Task: estimate the WC result for a sheet of Nb3WS4Se4 (+2% uniaxial strain in its plane, at right angles to a shortest lattice vector) (remark: doubtful).
Answer: work function 5.61 eV

Task: estimate the SevenNet-0 (machine-learned potential) result for Ti2GeSiO8 (C2/m).
Answer: lowest optical phonon at the zone centre (negative if imaginary) 88.81 cm⁻¹

Task: estimate the MACE-MPA-0 (machine-learned potential) result for BaCaO6Zr2 (Pm).
Answer: formation energy -3.33 eV/atom

Q: What does PET-OMat-S (machine-learned potential) give for C8HfSi7 (P3m1)?
A: The formation energy is -0.17 eV/atom.

Q: What does PBEsol give for HfGe2SiO8 (P2/m)?
A: The mean distance from the Ge site to its 6 nearest neighbours is 1.907 Å.

Task: estimate the PBEsol result for vanadium sesquioxide (V2O3) (R-3m).
Answer: volume 18.1 Å³/atom
In the lab, V2O3 (R-3c) shows a volume of 9.88 Å³/atom (diffraction).

Task: estimate the mBJ result for Al4As3Ga2Sb3 (Cm) ((100) biaxial strain, ε = +1.5%).
Answer: theoretical smallest direct gap 1.043 eV

Q: What does PBE+D3 give for HgCdSeTe (Pmm2) (remark: without LO-TO splitting)?
A: The highest zone-center phonon is 173 cm-1.

Task: estimate the PBEsol result for a sheet of MoReSe4.
Answer: density of states within about 0.2 eV of the Fermi level 0.432 states/eV per atom

Q: What does PBEsol give for Sn2PbSi (P3m1) (on the lattice of Sn2GeSi)?
A: The mean distance to the nearest neighbour is 2.554 Å and the mean distance from the Pb site to its 4 nearest neighbours is 2.669 Å.

Q: What does PET-OMat-S (machine-learned potential) give for SrMn2As2 (P-3m1) (remark: not the ground state)?
A: The volume is 21.2 Å³/atom.

Q: What does PBE give for ordered Ba0.5Ca0.5Se (R-3m) (at 6 gigapascals)?
A: The lattice constant a is 4.291 Å, the lattice constant c is 21.20 Å, the density is 4.941 g/cm³, the mean distance to the nearest neighbour is 2.989 Å and the mean distance from the Ca site to its 6 nearest neighbours is 2.930 Å.

Q: What does SevenNet-l3i5 (machine-learned potential) give for Al12NbTaTi2 (Pmmm) (uniaxially strained by -2% along [100])?
A: The volume is 15.9 Å³/atom.

Q: What does PBE give for Cr4Ge5Nb2 (Ibam)?
A: The lattice constant a is 7.744 Å, the lattice constant b is 16.28 Å and the lattice constant c is 5.038 Å.

Q: What does PBEsol give for CdFMgN (P3m1)?
A: The volume is 15.3 Å³/atom.

Q: What does GW (G0W0@PBEsol) give for GaO3Sc (R3m)?
A: The theoretical band gap is 3.46 eV.

Task: estimate the PBEsol result for CoCuIn2 (P-6m2).
Answer: density of states within about 0.2 eV of the Fermi level 0.681 states/eV per atom, spin polarisation near the Fermi level -25.02 % and largest spin moment on one atom 0.889 μB

Task: estimate the PBE result for AlLuN3Sc (I4mm).
Answer: density 6.988 g/cm³, mean distance to the nearest neighbour 2.088 Å, lattice constant a 3.217 Å, lattice constant c 13.27 Å and mean distance from the Lu site to its 6 nearest neighbours 2.284 Å

Task: estimate the PBEsol result for Ba2O6PbW (I4/m) (at the lattice parameters of Ba2CaWO6).
Answer: hole mass (harmonic mean over directions) 0.355 m_e

Q: What does RPBE give for C5Ti8 (R-3m) (under uniaxial strain of +1.5% in the [0001] direction, other dimensions fixed)?
A: The density of states within about 0.4 eV of the Fermi level is 0.515 states/eV per atom.

Q: What does PBE+D3 give for a sheet of germanium carbide (GeC) (+1.6% uniaxial strain along the shortest lattice vector)?
A: The electron affinity is 2.48 eV.

Task: estimate the PET-OMat-S (machine-learned potential) result for Al4As5Ga2N (P3m1) (remark: without LO-TO splitting).
Answer: highest zone-center phonon 693 cm-1

Task: estimate the PW91 result for MnFe2 (Fmmm).
Answer: magnetic moment 1.78 μB/atom

Q: What does PBEsol give for As6Ga5In (P3m1)?
A: The lowest optical phonon at the zone centre (negative if imaginary) is 33.25 cm⁻¹.